| Formula | Space group | Case | Functional | Result | experiment |
|---|---|---|---|---|---|
| Pd6PtAl | Fm-3m | - | DFT-PBE | total magnetic moment per atom 0.00 μB/atom | - |
| RbPtPb3 | P63/mmc | - | r²SCAN+rVV10 | total magnetic moment per atom 0.00 μB/atom | - |
| NaBF4 | F-43m | - | DFT-PBE | average volume per atom 24.4 A^3/atom | NaBF4 (Cmcm): volume 12.11 Å³/atom (diffraction) |
| CuCo2O4 | I4_1/amd | - | DFT-r2SCAN | largest local moment 0.52 μB; saturation magnetisation μ_0M_s 0.00 T | - |
| Cs2Hg3Te4 | P4_2/mcm | - | r²SCAN+rVV10 | shear modulus G 9 GPa; modulus of elasticity 24 GPa | - |
| TeSe2 | P-3m1 | - | vdW-DF-cx | average volume per atom 26.3 A^3/atom | - |
| EuPtN | P4_2/mmc | - | DFT-r2SCAN | ΔEf -0.91 eV per atom | - |
| MoCl4 | Cmmm | - | r²SCAN+rVV10 | total magnetic moment per atom 0.40 μB/atom | - |
| Mn3As | Cmcm | - | DFT-r2SCAN | average volume per atom 14.2 A^3/atom | - |
| Fr2TeAt6 | P-3m1 | - | DFT-HSE06 | calculated electronic band gap 1.33 eV | - |
| KTe3 | Cmcm | - | rev-vdW-DF2 | density 4.79 g/cm³; decomposition energy (negative if stable) 76 meV atom⁻¹; electronic density of states at the Fermi level N(EF) 0.45 per eV per atom | - |
| Na2AcBiO4 | C2 | - | DFT-r2SCAN | average volume per atom 16.2 A^3/atom | - |
| Bi3O3(BO3) | R-3 | - | DFT-r2SCAN | density 8.18 g/cm³; decomposition energy (negative if stable) 50 meV atom⁻¹; E_coh 4.60 eV per atom | - |
| Li2Ni2ZnGa3 | Pn-3m | - | DFT-PBE | decomposition energy (negative if stable) -10 meV atom⁻¹ | - |
| TiTc2O6 | P4_2/mnm | - | r²SCAN linear response, mean field | linear-response MFA antiferromagnetic transition temperature T_N 359 K | - |
| CoPtO4 | P2/m | double counting: fixed, kelvin: 600 | PBEsol+DMFT at 600 K with a fixed double counting | relative DMFT spectral weight of the magnetic ions at the poorer gap edge (taken as 0 for no gap or a gap set by a wide band) 0.0 % | - |
| Sc2CS | P6_3/mmc | - | r²SCAN+rVV10 | density 3.65 g/cm³; E_coh 6.38 eV per atom; electronic density of states at the Fermi level N(EF) 0.02 per eV per atom | - |
| Mg2ZnN2 | P3m1 | - | DFT-r2SCAN | density 4.16 g/cm³; decomposition energy (negative if stable) 39 meV atom⁻¹; E_coh 3.48 eV per atom | - |
| CaLa2HfO6 | R3 | - | DFT-HSE06 | total magnetic moment per atom 0.00 μB/atom | - |
| alpha-NaMnO2 | C2/m | - | r²SCAN+U | density 4.23 g/cm³; decomposition energy (negative if stable) -65 meV atom⁻¹ | NaMnO2 (β, Pmmn): density 4.2 g/cm³ |
| TaPd2 | Immm | - | DFT-PBE | total magnetic moment per atom 0.00 μB/atom | - |
| TlCoF4 | P4/nmm | - | r²SCAN+U | density 5.92 g/cm³; decomposition energy (negative if stable) 81 meV atom⁻¹ | - |
| Pt5Al3 | Pbam | - | DFT-r2SCAN | average volume per atom 14.5 A^3/atom | - |
| Ca2BeF6 | C2/c | - | DFT-PBE | density 3.08 g/cm³; decomposition energy (negative if stable) 18 meV atom⁻¹; E_coh 5.29 eV per atom | - |
| BaYMn2O5 | P4/nmm | - | r²SCAN+U | total magnetic moment per atom 0.00 μB/atom | saturation moment per atom 0.1056 μB (powder, magnetization) |
| ZnNi2F6 | P4_2/mnm | - | DFT-r2SCAN | bulk modulus 124 GPa | - |
| SrAu2Ge2 | I4/mmm | - | DFT-r2SCAN | average volume per atom 22.2 A^3/atom | volume 21.05 Å³/atom (diffraction) |
| C15 YbNi2 | - | - | DFT-r2SCAN | ΔEf -0.32 eV per atom | formation enthalpy -96.01 kJ/mol (Knudsen effusion vapour pressures) |
| HfTiAs | I4/mmm | - | DFT-r2SCAN | ΔEf -0.99 eV per atom | - |
| KIn2F7 | Cmmm | - | DFT-PBEsol | total magnetic moment per atom 0.00 μB/atom | - |
| La2InGe2 | P4/mbm | - | DFT-PBE | density 6.69 g/cm³; decomposition energy (negative if stable) -34 meV atom⁻¹; E_coh 4.42 eV per atom; electronic density of states at the Fermi level N(EF) 0.52 per eV per atom | - |
| arsenopyrite-type OsAsS | - | - | DFT-HSE06 | calculated min. direct gap 2.16 eV | - |